compound; space group; case; functional; remark; result; experimental value
delta-WN; -; +1.2% biaxial strain in the (0001) plane; PBE+SOC; -; "DOS within ~0.2 eV of E_F 0.559 states/eV per atom; average electron speed at the Fermi level 6.219 10⁵ m/s"; -
rock-salt TbAs; -; +1% uniaxial strain along [110], other dimensions held; GGA-PBEsol; -; "DOS within ~0.2 eV of E_F 3.024 states/eV per atom; average electron speed at the Fermi level 0.473 10⁵ m/s; spin polarisation of the electronic states near the Fermi level -95.66 %; largest atomic spin magnetic moment 5.798 μ_B; energy difference ΔE with respect to the unstrained lattice 0.788 meV atom⁻¹; uniaxial normal stress (compression negative) 1.407 GPa"; unstrained TbAs (Fm-3m): ordered moment = 7.7 μB (for Tb, at a low temperature, by neutron diffraction)
HfSeTe; P-3m1; -; GGA-PBE; -; DOS within ~0.2 eV of E_F 0.221 states/eV per atom; -
VZn3; #221; -; LDA; -; "DOS within ~0.2 eV of E_F 0.473 states/eV per atom; average electron speed at the Fermi level 3.734 10⁵ m/s"; -
face-centered cubic Pd; -; -; LDA; -; "DOS within ~0.2 eV of E_F 2.059 states/eV per atom; average electron speed at the Fermi level 3.034 10⁵ m/s; isotropic shear modulus μ (Hill approximation) 62.12 GPa; polycrystalline Young's modulus (Hill) 171.1 GPa; elastic stiffness c11 275.3 GPa; elastic stiffness c12 210.8 GPa"; shear modulus = 48.1 GPa (293 K), Young's modulus = 123 GPa (polycrystal, conventional grain size), C11 = 226.51 GPa (single crystal, 220 K), C12 = 176.1 GPa (fcc, 0 K)
Li3Cd; #225; -; LDA; doubtful: the k-mesh, or the interpolation on it, may be too coarse; "DOS within ~0.2 eV of E_F 0.445 states/eV per atom; average electron speed at the Fermi level 7.779 10⁵ m/s"; -
Ag2CuGe; #156; at 5 GPa; GGA-PBE; -; DOS within ~0.2 eV of E_F 0.325 states/eV per atom; -
MoSi2C3; #44; -0.75% uniaxial strain along [100]; GGA-PBE; -; "DOS within ~0.2 eV of E_F 0.435 states/eV per atom; energy difference ΔE with respect to the unstrained lattice 0.689 meV atom⁻¹; uniaxial normal stress (compression negative) -2.388 GPa"; -
Si4C; #12; at 9 GPa; GGA-PBEsol; -; DOS within ~0.2 eV of E_F 0.099 states/eV per atom; -
SnSi3C2Ge2; #156; -; SCAN; -; DOS within ~0.2 eV of E_F 0.178 states/eV per atom; -
TlFeO3; #167; no spin; rVV10; -; DOS within ~0.2 eV of E_F 1.207 states/eV per atom; -
alpha-TiO; C2/m; +2% biaxial strain in the (001) plane, other dimensions held; r²SCAN; doubtful; DOS within ~0.2 eV of E_F 0.274 states/eV per atom; -
fluorite-type Al2Cu; #225; +0.5% biaxial strain in the (111) plane; WC; -; "DOS within ~0.2 eV of E_F 0.283 states/eV per atom; average electron speed at the Fermi level 11.29 10⁵ m/s"; -
Au2Ga; #194; -; LDA; -; DOS within ~0.2 eV of E_F 0.316 states/eV per atom; -
IrCo2Ni; #156; +1% uniaxial strain along [1-100]; LAK; -; "DOS within ~0.2 eV of E_F 0.758 states/eV per atom; spin polarisation of the electronic states near the Fermi level -62.19 %; largest atomic spin magnetic moment 2.085 μ_B"; -
Sr2TiRuO6; #123; at 6 GPa; r²SCAN; -; DOS within ~0.2 eV of E_F 0.125 states/eV per atom; -
NiAgCu2; P2; -; PW91; -; DOS within ~0.2 eV of E_F 0.501 states/eV per atom; -
Zr2Ge2PI; #99; -; rev-vdW-DF2; doubtful; DOS within ~0.2 eV of E_F 0.220 states/eV per atom; -
CoIr2Si6; #164; on the lattice of CoNi2Si6; rSCAN; -; DOS within ~0.2 eV of E_F 0.258 states/eV per atom; -
Li3La; #123; -; PBE+D3(BJ); -; "DOS within ~0.2 eV of E_F 1.589 states/eV per atom; average electron speed at the Fermi level 1.822 10⁵ m/s"; -
TiAl3; #25; -; GGA-PBE; -; "DOS within ~0.2 eV of E_F 0.665 states/eV per atom; average electron speed at the Fermi level 4.454 10⁵ m/s"; -
FeB; #62; +2% biaxial strain in the (010) plane; GGA-PBEsol; -; "DOS within ~0.2 eV of E_F 0.782 states/eV per atom; spin polarisation of the electronic states near the Fermi level -72.85 %; largest atomic spin magnetic moment 1.220 μ_B; ⟨σ_∥⟩ (tension positive) 8.022 GPa"; unstrained FeB (Pnma): ordered moment = 1.1 μB (for Fe, 4 K, magnetisation)
CaNi2Si2; I4/mmm; at 6 GPa; GGA-PBEsol; -; DOS within ~0.2 eV of E_F 0.559 states/eV per atom; -
HfAg; #129; -; LDA; -; "DOS within ~0.2 eV of E_F 0.538 states/eV per atom; average electron speed at the Fermi level 4.923 10⁵ m/s"; -